| Formula | Space group | Method | Formation energy from the elements [eV per atom] | experiment |
|---|---|---|---|---|
| CaSbO2Cl | Cmcm | r²SCAN | -2.28 | - |
| Cs2Pm2PuS6 | C2/m | r2SCAN+rVV10 | -2.04 | - |
| MnRhIrGa | F-43m | r²SCAN | -0.60 | - |
| BaZnMnF7 | P21/c | r2SCAN+U | -3.19 | - |
| SrAg2In3 | C2/m | r²SCAN | -0.32 | - |
| MoRh6Ir2 | C2/m | r²SCAN | -0.12 | - |
| Na2AsBr5 | C2 | r2SCAN+rVV10 | -1.06 | - |
| C4H16I4N2O2Pb | P21/c | r2SCAN+rVV10 | -0.46 | - |
| La3As2Te | Immm | r2SCAN+rVV10 | -1.88 | - |
| LaMnRuAs2 | I-4m2 | r²SCAN | -0.86 | - |
| Y8In2Ga | C2/m | r²SCAN | -0.35 | - |
| KLa2PtO5 | P4/mbm | r²SCAN | -2.52 | - |
| YbRuIrGe2 | I-4m2 | r²SCAN | -0.73 | - |
| Rb2PuO4 | I4/mmm | r2SCAN+U | -2.44 | - |
| 3R-cuprous chromite | - | r2SCAN+U | -1.75 | formation enthalpy = -670.8 kJ/mol (delafossite 3R, powder, 298 K, third-law analysis of literature emf data with measured heat capacity) |
| LuNi2SiH | Cmcm | r²SCAN | -0.73 | - |
| YIr3Ga2 | P6/mmm | r²SCAN | -0.71 | - |
| BaRu2In9 | P6/mmm | r²SCAN | -0.31 | - |
| Gd6RhCl10 | P-1 | r2SCAN+rVV10 | -2.21 | - |
| LaHf2Fe9 | R-3m | r²SCAN | -0.07 | - |
| Y2MgGeO6 | R-3 | r²SCAN | -3.09 | - |
| TiFeCo2 | P4/mmm | r²SCAN | -0.26 | - |
| InCrTe2 | R-3m | r2SCAN+rVV10 | -0.37 | - |
| Ca2Cu4ZnGa3 | P-4m2 | r²SCAN | -0.30 | - |
| CsZnZrTe3 | P21/m | r2SCAN+rVV10 | -0.98 | - |
| Y6Rh2In | Immm | r²SCAN | -0.62 | - |
| Ca2RuRhGe2 | P-4m2 | r²SCAN | -0.73 | - |
| Ag2FeInO4 | P-3m1 | r2SCAN+U | -1.22 | - |
| TiTaMn2 | P4/mmm | r²SCAN | -0.12 | - |
| Pm(SeO3)F | P21/m | r²SCAN | -2.52 | - |
| YbFeNiGe2 | I-4m2 | r²SCAN | -0.48 | - |
| Hf3RhSi3 | Cmcm | r²SCAN | -0.97 | - |